Computed values

Cs$_{2}$MgH$_{4}$ (space group I4/mmm, #139), +2.4% (100) biaxial strain
functional: MACE-MPA-0 (machine-learned potential)
mean atomic volume: 20.1 Å^3/atom
experiment: unstrained Cs2MgH4 (Pnma): volume = 23.59 Å³/atom (diffraction)

BaSc$_{2}$Ag$_{3}$ (space group P4/mmm, #123)
functional: PET-OMat-S (machine-learned potential)
mean atomic volume: 24.2 Å^3/atom

10H-ZnS, +1.5% (11$\bar{2}$0) biaxial strain
functional: r2SCAN
mean atomic volume: 19.9 Å^3/atom
experiment: unstrained ZnS (10-layer polytype, P63mc): volume = 19.76 Å³/atom (diffraction)

CaSbO$_{2}$Cl (space group P2$_{1}$/m, #11)
functional: r2SCAN
mean atomic volume: 19.1 Å^3/atom